According to r²SCAN+D3(BJ)-ATM, CaSb2S3O (space group Cm, No. 8) has a computed band gap of 1.75 eV.
According to GGA-PBEsol, In2AsSb (space group Cm, No. 8) has a computed band gap of 0.00 eV. In experiments on InAs0.50Sb0.50 (alloy, zinc blende, F-43m), the band gap is 0.11 eV (film, 5 K, magneto-infrared transmission).
According to PBEsol0, magnesium mercury sulfide (MgHgS2) (space group R3m, No. 160) (under 1 GPa pressure) has a computed band gap of 2.32 eV.
At the HSE level, strontium cadmium phosphide (Sr2CdP2) (space group P3m1, No. 156) shows a computed band gap of 0.79 eV.
According to r²SCAN+rVV10, SnMoS2Te2 (space group P-6m2) has a computed band gap of 0.00 eV.
At the r²SCAN50 level, zinc gallium selenide (ZnGa2Se4) (space group P-42m, No. 111) shows a computed band gap of 4.74 eV. When ZnGa2Se4 (phase not stated) is measured, the band gap is 2.2 eV (298 K, approximate value).
According to DFT-LDA, Ga2CO (space group I-42d) has a computed band gap of 1.63 eV.
According to LAK, mercury sulfide (HgS) (space group Fm-3m, No. 225) (constrained to the PbS lattice) has a computed band gap of 0.00 eV. As measured, unstrained HgS (P3221) has a band gap of 2.0 eV.
At the DFT-LDA level, hafnium niobium titanium nitride (Hf2NbTiN2) (space group Amm2, No. 38) shows a computed band gap of 0.00 eV.
According to HSE, Zn3Mg2S3Te2 (space group R3m, No. 160) has a computed band gap of 1.57 eV.
According to mBEEF, Al2CO (space group I-42d, No. 122) (uniaxially strained by +2% along [100]) has a computed band gap of 2.44 eV.
According to r²SCAN, B3As2Sb (space group I-4m2, No. 119) (-2% (001) biaxial strain) has a computed band gap of 0.80 eV.
According to TASK, beryllium mercury zinc sulfide (Be3Hg2ZnS6) (space group P3m1, No. 156) (-3.6% biaxial strain parallel to (0001), zero out-of-plane strain) has a computed band gap of 0.66 eV.
At the optB88-vdW level, intermetallic TiPt2Al (space group Fm-3m, No. 225) shows a computed band gap of 0.00 eV.
At the HSE level, Ti2GeSi2 (space group Immm, No. 71) (constrained to the Ti2PtSi2 lattice) shows a computed band gap of 0.00 eV.
According to GLLB-SC, cadmium zinc selenide (CdZn5Se6) (space group P3m1, No. 156) has a computed band gap of 1.81 eV. When CdZn5Se6 (alloy, F-43m) is measured, the band gap is 2.43 eV (295 K, free-exciton photoluminescence).
At the HSE level, intermetallic Nb3Ru4Al (space group Cmmm, No. 65) shows a computed band gap of 0.00 eV.
According to HSE, SnZnAg2S2Se2 (space group Fmm2, No. 42) has a computed band gap of 0.92 eV.
According to v2-sregTM, cobalt germanide (Co5Ge) (space group P2/m, No. 10) has a computed band gap of 0.00 eV.
According to GGA-PBEsol, lanthanum calcium titanium oxide (La2CaTiO6) (space group R-3, No. 148) (constrained to the La2PbTiO6 lattice) has a computed band gap of 3.01 eV.
At the HSE level, potassium bismuth oxide (KBiO2) (space group C2/c, No. 15) (+3% biaxial strain parallel to (010), zero out-of-plane strain) shows a computed band gap of 2.76 eV.
At the DD-r²SCANH level, potassium cadmium zirconium oxide (K2CdZrO4) (space group I-4, No. 82) (constrained to the K2CdTiO4 lattice) shows a computed band gap of 5.89 eV.
According to TM, magnesium lanthanum iridium germanide (MgLaIr2Ge2) (space group P-3m1, No. 164) has a computed band gap of 0.00 eV.
According to HSE, Ti3TaNb2W3Al3 (space group Cmm2) has a computed band gap of 0.00 eV.
At the DFT-LDA level, BaAuO2 (space group C2/m) shows a computed band gap of 1.16 eV.
According to r²SCAN+D3(BJ), magnesium cadmium zinc telluride (Mg2CdZnTe4) (space group Amm2, No. 38) has a computed band gap of 1.95 eV.
At the LDA (VWN) level, calcium beryllium zinc sulfide (CaBeZn2S4) (space group P3m1, No. 156) shows a computed band gap of 2.13 eV.
At the PBE0 level, zinc-blende BP (space group F-43m) (-1% uniaxial strain along [110]) shows a computed band gap of 2.56 eV. As measured, unstrained BP (F-43m) has a band gap of 2.0 eV (300 K).
According to r²SCAN+rVV10, CuInSn2O6 (space group R3) has a computed band gap of 0.00 eV.
At the r²SCAN level, Sc2Mg2Si2O (space group I4/mmm, No. 139) shows a computed band gap of 0.00 eV.
According to HSE, Al2AsSb (space group R3m, No. 160) (uniaxially strained by -1% along [11-20]) has a computed band gap of 1.11 eV.
According to r²SCAN, NbFePbSrO6 (space group F-43m, No. 216) (remark: not the ground state) has a computed band gap of 1.00 eV.